TiVO₃ (R3c) (-1% biaxial strain in the (10-10) plane) was studied in GGA-PBE, where its magnetization M equals 0.00 μ_B/atom.
Within MACE-MPA-0 (machine-learned potential), PbWO₅ (Pm) (remark: without LO-TO splitting) is found to have a highest Γ-point phonon frequency of 882 cm⁻¹.
BiSb₃SeTe₅ (Cm) was studied in MACE-MPA-0+D3(BJ) (machine-learned potential) (remark: without LO-TO splitting), where its highest Γ-point phonon frequency equals 173 cm⁻¹.
Within GGA-PBE, CuPt-ordered Ga2PAs (R3m) (+1.5% uniaxial strain along [0001]) is found to have an E_strained − E_unstrained of 1.903 meV per atom and a uniaxial tensile stress (negative in compression) of 1.974 GPa.
Within GGA-PBEsol, Fe₃NiO (Pm3̄m) is found to have a maximum local spin moment of 2.189 Bohr magnetons.
Within GGA-PBE, Mo2CoNi (Pmmm) (remark: doubtful: it includes the strain energy of another functional's geometry) is found to have a ΔEf of 0.03 eV per atom.
Ti₃C₂Si (P6₃/mmc) (+3% biaxial strain in the (0001) plane) was studied in LDA, where its near-Fermi-level density of states (DOS, window half-width ≈ 0.4 eV) equals 0.325 states/eV per atom.
ordered Sn₀.₂₅Si₀.₇₅O₂ (P3m1) was studied in rigid-ion Morse (force field), where its lowest Γ-point phonon frequency excluding acoustic modes (imaginary reported as negative) equals -169.2 cm⁻¹.
Nb₃Mo₃PtAl (R3) was studied in r²SCAN (remark: doubtful: it includes the strain energy of another functional's geometry), where its ΔEf equals -0.28 eV per atom.
Within r²SCAN, WMo₂VS₈ (P3m1) is found to have a near-Fermi-level density of states (DOS, window half-width ≈ 0.4 eV) of 0.098 states/eV per atom, a spin polarization near EF of -38.84 % and a maximum local spin moment of 0.911 Bohr magnetons.
Within GGA-PBE, Re₂FeCu (Pmm2) (-2.4% uniaxial strain along [001]) is found to have a magnetization M of 0.34 μ_B/atom.
Within GGA-PBEsol, an isolated sheet of BiSbI₆ (-0.8% biaxial strain in its plane) is found to have an EA of 3.89 eV.
TlNaCl₂ (R3̄m) (on the lattice of KNaCl2) was studied in HSE06@PBE, where its theoretical direct gap Eg,dir equals 4.293 eV.
Sn₂CGe (P4̄m2) was studied in GGA-PBE, where its ΔEf equals 0.72 eV per atom.
Within PBE+D3(BJ), Mo2Se3Te (P3m1) (P3m1 order with 6% unlike pairs) is found to have a volume per atom of 20.7 Å^3/atom.
Cs2Pb2Cl3Br3 (Cm) (+1.6% biaxial strain in the (100) plane) was studied in HSE06@PBE, where its theoretical direct gap Eg,dir equals 2.306 eV. When unstrained CsPbBr1.5Cl1.5 (alloy, Pnma) is measured, the band gap is 2.6 eV (diffuse reflectance).
Within SevenNet-l3i5 (machine-learned potential), CoNiAu₂Sn₄ (C2/m) (-1.5% biaxial strain in the (001) plane) is found to have a volume per atom of 20.0 Å^3/atom.
Within r2SCAN+D3(BJ), rhombohedral CsGeBr₃ (+1.5% shear strain between [0001] and [11-20]) is found to have a theoretical direct gap Eg,dir of 0.700 eV.
AgBiI4 (Imma) (+1.5% shear strain between [100] and [001]) was studied in vdW-DF (remark: doubtful), where its mh* (harmonic average over directions) equals 1.324 m_e.
Within PBE+D3(BJ), VNb₃S₄Se₄ (P3̄m1) (-1% biaxial strain in the (0001) plane) is found to have a relative change in the (0001) interplanar spacing of 0.549 %.
Within HSE06@PBE, MgGeO3 (R32) is found to have a theoretical electronic band gap of 4.43 eV. As measured, MgGeO3 (Pbca) has an optical gap of 5.68 eV (polycrystal, 295 K, diffuse reflectance).
Within GGA-PBE, InGaPAs (Pmm2) (+0.75% biaxial strain in the (001) plane) is found to have an E_strained − E_unstrained of 0.704 meV per atom and an average of the two in-plane principal stresses (tension taken as positive) of 0.674 GPa.
In2GaAlP4 (Cm) was studied in r2SCAN+D3(BJ)-ATM, where its one-third of the trace of the high-frequency dielectric tensor equals 8.966 and its long-wavelength refractive index n∞ averaged over polarisation directions equals 2.994.
CaHgPbSe₃ (P6̄) was studied in GGA-PBE, where its volume per atom equals 36.6 Å^3/atom.
Al₃PAs₂ (P3m1) (+2.4% biaxial strain in the (0001) plane, other dimensions held) was studied in PET-OMAD-S (machine-learned potential), where its E_strained − E_unstrained equals 13.43 meV per atom and its average of the two in-plane principal stresses (tension taken as positive) equals 3.880 GPa.
Ru₂CoPdSi₈ (R3m) (at 9 GPa) was studied in GGA-PBEsol, where its volume strain εV equals -4.615 %.
Within GGA-PBEsol, Sc₂In₂GaN₅ (Cm) is found to have a ρ_calc of 6.691 g cm⁻³, a ⟨dNN⟩ of 2.200 Å, a cell parameter a of 10.45 Å, a b of 3.192 Å, a lattice constant c of 7.801 Å and a β (conventional cell) of 118.8 degrees.
GeTi₃O₈ (P312) (-4.5% uniaxial strain along [0001]) was studied in LDA, where its E_strained − E_unstrained equals 10.28 meV per atom and its uniaxial tensile stress (negative in compression) equals -2.935 GPa.
SrAlGeH (P3m1) was studied in PET-MAD-S 1.6 (machine-learned potential), where its lowest Γ-point phonon frequency excluding acoustic modes (imaginary reported as negative) equals 123.3 cm⁻¹.
CaZn3O4 (Amm2) was studied in GGA-PBEsol, where its G_VRH equals 24.54 GPa, its Hill Young's modulus EH equals 68.53 GPa, its Poisson's ratio (Hill) equals 0.396, its polycrystalline longitudinal elastic wave velocity vl equals 5.583 km s⁻¹ and its transverse wave speed cT in a polycrystalline solid equals 2.315 km s⁻¹.
B2 TiZn (Pm3̄m) was studied in MS2, where its volume per atom equals 15.0 Å^3/atom.
Within HSE06@PBE, SnGeSSe (Pmc21) (+2% biaxial strain in the (001) plane, other dimensions held) is found to have a theoretical direct gap Eg,dir of 1.481 eV.